{"formula": "CsCl-type LaTl", "xc": "LDA", "mean density of states in a window of roughly ±0.2 eV centred on E_F [states/eV per atom]": 0.960, "average v_F [10⁵ m/s]": 2.762}
{"formula": "N6TaTi5", "sg": "C2/m, No. 12", "case": "(010)-oriented surface, 4.5 Å film", "xc": "PBEsol", "vacuum work function [eV]": 3.3}
{"formula": "ordered HfS1.25Te0.75", "sg": "Pm, No. 6", "case": "neutral Hf vacancy defect (v_{Hf}) (site 4 of 4), 24-atom cell", "xc": "rVV10", "remark": "doubtful: the average over energy may be far from the value at the Fermi level itself, and can even change the other way", "mean density of states in a window of roughly ±0.4 eV centred on E_F [states/eV per atom]": 0.124}
{"formula": "CaI6Th", "sg": "C2/m, No. 12", "case": "freestanding sheet, 3 layers", "xc": "r2SCAN+D3(BJ)", "mean distance to the closest neighbouring atom [angstrom]": 3.073, "out-of-plane distance between the outermost atoms [angstrom]": 17.25, "mean layer spacing [angstrom]": 6.463}
{"formula": "ordered IrRhZnAl0.5In0.5", "sg": "P-42m, No. 111", "xc": "LDA", "remark": "doubtful", "mean density of states in a window of roughly ±0.4 eV centred on E_F [states/eV per atom]": 0.350}
{"formula": "Mg3Rh4V", "sg": "R-3m, No. 166", "xc": "rev-vdW-DF2", "mean density of states in a window of roughly ±0.4 eV centred on E_F [states/eV per atom]": 0.490}
{"formula": "CoGe2Zr3", "sg": "Pnma, No. 62", "case": "(001)-oriented surface, 5.2 Å film", "xc": "r2SCAN+rVV10", "mean density of states in a window of roughly ±0.2 eV centred on E_F [states/eV per atom]": 0.761}
{"formula": "Pt9AuCu2", "sg": "P4/mmm", "case": "Zn substituting for Au, 1 in 4", "xc": "r2SCAN", "mean density of states in a window of roughly ±0.4 eV centred on E_F [states/eV per atom]": 0.799}
{"formula": "BaGaO8P2", "sg": "C2/m, No. 12", "case": "neutral Ga interstitial (Ga_{i}), 36-atom cell, from the pure elements", "xc": "PBEsol", "formation energy E_f [eV]": -5.6}
{"formula": "CuO4S", "case": "Cl-on-O substitution (Cl_{O}) (1-fold site) in a sheet, 1 in 16", "xc": "r2SCAN", "remark": "not the ground state", "substitution energy [eV]": 1.1}
{"formula": "Co2CrZn2", "sg": "I4/mmm, No. 139", "xc": "r2SCAN", "length of lattice vector a [angstrom]": 2.583, "c [angstrom]": 17.31}
{"formula": "Al3MoSc4", "sg": "I4/mmm, No. 139", "xc": "WC", "remark": "doubtful: the average over energy may be far from the value at the Fermi level itself, and can even change the other way", "mean density of states in a window of roughly ±0.4 eV centred on E_F [states/eV per atom]": 0.724}
{"formula": "IrNi3", "sg": "P4/mmm, No. 123", "case": "(110)-oriented surface, 5.5 Å film", "xc": "HSE06", "remark": "doubtful: the cells may be in different spin or electronic states, so their differences needn't come from the stated change", "net spin moment [Bohr magnetons per atom]": 1.0}
{"formula": "orthorhombic AgAlO2", "xc": "HSE06", "calculated largest energy gap near the Fermi level [eV]": 2.396, "calculated gap between the highest occupied and lowest unoccupied levels [eV]": 2.396, "measured": "band gap = 2.83 eV"}
{"formula": "ordered W0.5Mo0.5CuAl4", "sg": "P312, No. 149", "case": "neutral antisite Mo on the Cu sublattice (Mo_{Cu}) (next to 9 Al and 3 W), 36-atom cell", "xc": "HSE06", "mean density of states in a window of roughly ±0.4 eV centred on E_F [states/eV per atom]": 0.351}
{"formula": "SnVW", "sg": "I4/mmm, No. 139", "case": "Ti-on-vanadium substitution (Ti_{V}), 1 in 10", "xc": "r2SCAN", "mean density of states in a window of roughly ±0.4 eV centred on E_F [states/eV per atom]": 0.755}
{"formula": "In4Se3S", "case": "sheet", "xc": "PBE0@PBE", "calculated electronic band gap [eV]": 3.0}
{"formula": "YVO3", "sg": "Pnma", "case": "As substituting for O (4-fold site), 1 in 24", "xc": "r2SCAN", "length of lattice vector a [angstrom]": 5.587, "b lattice parameter [angstrom]": 7.796, "c [angstrom]": 5.343, "doped-site bond distance d_avg, averaged over the 4 nearest neighbours [angstrom]": 2.470, "per-atom volume change ΔV/V_0 [%]": 3.673}
{"formula": "Ba3Ga2Ge2", "sg": "Immm, No. 71", "case": "Zn-on-Ga substitution (Zn_{Ga}), 1 in 10", "xc": "r2SCAN+rVV10", "mean density of states in a window of roughly ±0.4 eV centred on E_F [states/eV per atom]": 0.393}
{"formula": "BrInS2Sn", "sg": "P2_1/m, No. 11", "xc": "WC", "remark": "doubtful", "harmonic mean of the directional hole effective masses [m₀]": 1.662}
{"formula": "Pt3Ti", "sg": "I4/mmm, No. 139", "case": "(100)-oriented surface, 9.7 Å film", "xc": "PBEsol", "surface energy σ [J/m²]": 2.6}
{"formula": "ordered InTe0.25Se0.375S0.375", "sg": "Pm, No. 6", "case": "neutral H interstitial defect (H_{i}), 32-atom cell", "xc": "LDA", "remark": "doubtful: the moment doesn't fit the electron count, so bands are partly filled on this k-mesh", "calculated gap between the highest occupied and lowest unoccupied levels [eV]": 0.000}
{"formula": "AsO12Sb3Zn6", "sg": "Pc, No. 7", "xc": "SevenNet-0+D3(BJ) (machine-learned potential)", "bulk modulus K [GPa]": 23}
{"formula": "ordered In0.375Al0.625P", "sg": "R3m, No. 160", "case": "Ti-on-Al substitution (Ti_{Al}) (site 4 of 5), 1 in 20", "xc": "r2SCAN+rVV10", "cell spin magnetic moment [μ_B]": 1, "largest local magnetic moment (spin contribution) [μ_B]": 0.765}